Simulation summary

- TiRuO4 (No. 113): AM05 D(E) averaged from about 0.4 eV below to about 0.4 eV above E_F 0.518 states/eV per atom
- Cs2PbSnBr5Cl (No. 38): GGA-PBEsol ΔH_f -1.41 eV atom⁻¹
- SiGe (No. 156), Ge-site As, substituted fraction x = 1/18: r²SCAN unit-cell edge length a 3.917 Å, unit cell dimension c 6.409 Å, ⟨d⟩ from the doped site to its 4 NNs 2.436 Å, volume change per atom -0.055 %
- chalcopyrite LiGaSe2 (110), film thickness 6.2 Å: vdW-DF2 E_vac − E_CBM 3.64 eV
- TaNbN2 (No. 187), neutral Ta-on-Nb antisite defect, 36-site supercell: GGA-PBEsol D(E) averaged from about 0.4 eV below to about 0.4 eV above E_F 0.188 states/eV per atom
- B1 LiCl (001), film thickness 12.7 Å: revTPSS (remark: doubtful: it includes the strain energy of another functional's geometry) surface energy per unit area 0.14 J/m^2
- CoNiAs2 (No. 164): GGA-PBE unit-cell edge length a 3.616 Å, unit cell dimension c 5.021 Å, D_calc 7.809 g/cm3, avg. NN distance r_NN 2.424 Å, shortest interatomic distance 2.411 Å
- In2GaN3 (P3m1), Zn substituting for Ga (site 1 of 2), 1 in 6: GGA-PBEsol energy of substitution 2.05 eV
- MoTe2 (No. 11), 2D sheet, 3-layer-thick film: DFT-LDA D(E) averaged from about 0.2 eV below to about 0.2 eV above E_F 0.320 states/eV per atom
- CGeSi14 (No. 115), neutral Si-site vacancy (site 3 of 4), 32-site supercell: GGA-PBEsol average outward breathing displacement of the defect's nearest neighbours -0.359 Å, largest host-atom relaxation distance 0.586 Å
- ScInN2 (Pmn21): AM05 theoretical largest energy gap near the Fermi level 1.642 eV, theoretical energy separation between the highest filled and lowest empty states 1.642 eV
- Ba2CdAs2 (100) (No. 36), film thickness 4.6 Å: GGA-PBEsol E_vac − E_VBM 2.60 eV
- HfZr3O8 (Immm), (001) surface, 6.9 Å film: GGA-PBE E_vac − E_VBM 7.36 eV
- Ge5SSe2Te2 (010) (No. 8), film thickness 6.0 Å: GGA-PBEsol (remark: doubtful: the cell's symmetry or starting geometry may have kept it from a lower structure) avg. NN distance r_NN 2.511 Å, distance between the top and bottom atomic planes of the slab 4.101 Å, shortest interatomic distance 2.216 Å
- MoVSeTe3 (No. 156), Te-site P (site 1 of 3), substituted fraction x = 1/12: MACE-MPA-0 (machine-learned potential) (remark: doubtful: it includes the strain energy of another functional's geometry) energy of substitution 0.33 eV
- In2TeS, 2D sheet: PBE+D3 E_vac − E_VBM 5.23 eV
- Mo3GeSi5 (No. 8): GGA-PBE mean atomic volume 14.0 Å³ per atom
- Mo (110), film thickness 4.5 Å: GGA-PBE WF 4.40 eV [experiment: work function = 4.95 eV ((110) face)]
- Cu2SnBi (11-20) (No. 187), film thickness 8.5 Å: optB88-vdW surface energy per unit area 0.83 J/m^2
- fluorite-type CoSi2 (111), film thickness 18.4 Å: WC D(E) averaged from about 0.2 eV below to about 0.2 eV above E_F 0.471 states/eV per atom
- Co (110) (No. 225), film thickness 8.7 Å: EAM (force field) surface energy per unit area 2.58 J/m^2 [experiment: Co (Fm-3m): mean surface energy = 2.282 J/m² (high temperature, near melting point)]
- ZrNbN2 (No. 187), neutral interstitial B atom, 36-site supercell: GGA-PBE D(E) averaged from about 0.4 eV below to about 0.4 eV above E_F 0.329 states/eV per atom
- CaMnSi (No. 129), neutral Ca-site vacancy, 24 atoms per supercell, pure elements as reference: PET-OMat-S (machine-learned potential) (remark: doubtful: it relaxed to a cell whose proportions differ from the given one's by over 8%) formation energy 2.06 eV
- IrCuAl4 (No. 97): SevenNet-0 (machine-learned potential) Hill shear modulus 10.93 GPa, modulus of elasticity (Hill average) 31.75 GPa, C11 133.3 GPa, C12 119.2 GPa, C13 90.02 GPa, C33 129.2 GPa
- Sc3InAlN5 (010) (No. 44), film thickness 6.8 Å: GGA-PBE surface energy per unit area 0.97 J/m^2
- FeNi4 (No. 87), neutral Fe-site vacancy, supercell of 30 atoms, under iron-rich conditions: SevenNet-0 (machine-learned potential) formation energy 1.40 eV
- Ba4Mg2In2Si3Ge (No. 42): r²SCAN ΔH_f -0.46 eV atom⁻¹
- InGa4P5 (010) (No. 8), film thickness 7.8 Å: DFT-LDA (remark: doubtful: it includes the strain energy of another functional's geometry) surface energy per unit area 0.91 J/m^2
- KSn2AsBr2 (P-6m2): PET-OMAD-S (machine-learned potential) C44 16.08 GPa, Poisson's ratio ν_H in the Hill approximation 0.344, longitudinal acoustic velocity (polycrystalline average) 3.086 km/s, polycrystalline shear wave velocity 1.503 km/s, θ_D^el 161.9 K
- Sc2ZnPb (P4/mmm), (110) surface, 7.4 Å film: GGA-PBEsol surface energy per unit area 1.00 J/m^2
- tetragonal CsAgCl2: GGA-PBE ΔH_f -1.27 eV atom⁻¹
- VNbO4 (100) (No. 119), film thickness 5.8 Å: GGA-PBE avg. NN distance r_NN 1.891 Å, distance between the top and bottom atomic planes of the slab 4.779 Å, shortest interatomic distance 1.766 Å